Calculated properties

PBEsol predicts that lithium thiogallate (LiGaS₂) (space group P3̄m1, no. 164) (+1.5% biaxial strain in the (0001) plane) has a low-frequency dielectric constant of 22.
PBEsol predicts that ZrHfO4 (space group I-4m2) (+3% biaxial strain in the (001) plane) has a low-frequency dielectric constant of 18. As measured, Hf0.5Zr0.5O2 (ferroelectric orthorhombic, Pca21) has a static permittivity of 40 (film, 10 nm, C-V measurement).
r2SCAN predicts that ZnGaAlSe4 (space group I-4) (at 1 GPa) has a low-frequency dielectric constant of 9.
PBE gives NaNCO (space group R3m, no. 160) (+2.4% uniaxial strain along [0001], other dimensions held) a low-frequency dielectric constant of 5.
r2SCAN predicts that Sc2InN3 (space group P-3m1) (+2% biaxial strain in the (10-10) plane) has a low-frequency dielectric constant of 51.
PBEsol gives LiPO3 (space group R-3c) a low-frequency dielectric constant of 7.
PBE+D3(BJ) gives selenium disulfide (SeS₂) (space group C2, no. 5) (+2% biaxial strain in the (010) plane) a low-frequency dielectric constant of 10.
PBE+D3(BJ) gives MoWSe₄ (space group Pmma, no. 51) (+1% biaxial strain in the (100) plane) a low-frequency dielectric constant of 14.
PBEsol predicts that Cd₄Mg₂SeTe₅ (space group Pmm2, no. 25) (remark: doubtful) has a low-frequency dielectric constant of 10.
PBE predicts that ZnPbSSe (space group Pmm2, no. 25) has a low-frequency dielectric constant of 13.
PBE predicts that fluorite cadmium fluoride (+1% biaxial strain in the (111) plane) has a low-frequency dielectric constant of 9. Experimentally, unstrained CdF2 (cubic fluorite, Fm-3m) has a static permittivity of 8 (radio-frequency impedance).
PBE+D3(BJ) predicts that MoSeTe (space group P6₃mc, no. 186) (-1% biaxial strain in the (0001) plane) has a low-frequency dielectric constant of 18.
PBEsol gives HgK₂O₂ (space group I4/mmm, no. 139) (-0.5% uniaxial strain along [110]) a low-frequency dielectric constant of 6.
PBEsol predicts that Cs₂ClBr (space group P4/mmm, no. 123) has a low-frequency dielectric constant of 9.
PBEsol predicts that 2H-germanium carbide (at 3 GPa) has a low-frequency dielectric constant of 11.
PBEsol predicts that lithium nitrate (LiNO₃) (space group R3̄c, no. 167) has a low-frequency dielectric constant of 7.
PBE gives CdSnSSe (space group Pmm2, no. 25) (remark: doubtful) a low-frequency dielectric constant of 15.
PBEsol gives LuYO₃ (space group P3m1, no. 156) a low-frequency dielectric constant of 19.
PBEsol predicts that GeSi₃O₈ (space group Immm, no. 71) (-1.5% biaxial strain in the (001) plane) has a low-frequency dielectric constant of 11.
PBE gives MgZnO2 (space group P3m1) (+1.6% biaxial strain in the (0001) plane) a low-frequency dielectric constant of 8.
r²SCAN+D3(BJ) predicts that antimony sulfide (Sb₂S₃) (space group C2/m, no. 12) (-1.5% biaxial strain in the (001) plane) has a low-frequency dielectric constant of 33. In the lab, unstrained Sb2S3 (Pnma) shows a static permittivity of 15 (in the basal plane).
PBE+D3(BJ) gives W₂S₃Se (space group P3m1, no. 156) (-0.5% biaxial strain in the (0001) plane) a low-frequency dielectric constant of 12.
r2SCAN predicts that Al₇GaP₈ (space group Pm, no. 6) has a low-frequency dielectric constant of 10.
PBE predicts that beta-Si3N4 (space group P63/m) (-1.5% biaxial strain in the (0001) plane) has a low-frequency dielectric constant of 8. Experiment gives unstrained Si3N4 (β, P63/m) a static permittivity of 7.9 (ceramic, 298 K).